hcp Re (space group P63/mmc), +1.5% biaxial strain in the (10-10) plane; r²SCAN; softest optical mode frequency at q = 0 (negative if unstable) -40.04 cm-1
MgZn2Se3 (space group I-4m2); GGA-PBEsol; elastic Debye temperature θD 257.4 K
InGaN2 (space group I-42d), at the lattice parameters of YGaN2; vdW-DF-C09; theoretical bandgap energy 0.00 eV; vs measured: In0.5Ga0.5N (alloy, wurtzite, P63mc): band gap = 1.75 eV (film, 295 K, optical absorption)
CdZn2S3 (space group P3m1); PET-OMAD-S (machine-learned potential); formation energy per atom -0.74 eV atom⁻¹
LaScO3 (space group P-6m2); r²SCAN; theoretical bandgap energy 1.97 eV; vs measured: LaScO3 (Pnma): band gap = 6.0 eV (onset of optical conductivity)
3C-SiC (space group F-43m), +1% biaxial strain in the (110) plane; GGA-PBEsol; density 3.168 g/cm3; average nearest-neighbour interatomic distance 1.892 Å; d_min(Si–first shell) 1.892 Å; longest Si bond length in the first coordination shell 1.902 Å; strain perpendicular to the (110) plane -0.293 %; vs measured: unstrained SiC (β, F-43m): density = 3.2 g/cm³ (powder)
Heusler LiAg2Sn; PET-OMat-S (machine-learned potential); softest optical mode frequency at q = 0 (negative if unstable) 78.28 cm-1
B1 SrO; GGA-PBEsol; theoretical minimum vertical band gap 3.236 eV; vs measured: smallest direct gap = 5.79 eV (NaCl type, single crystal, 2 K, direct gap at X point)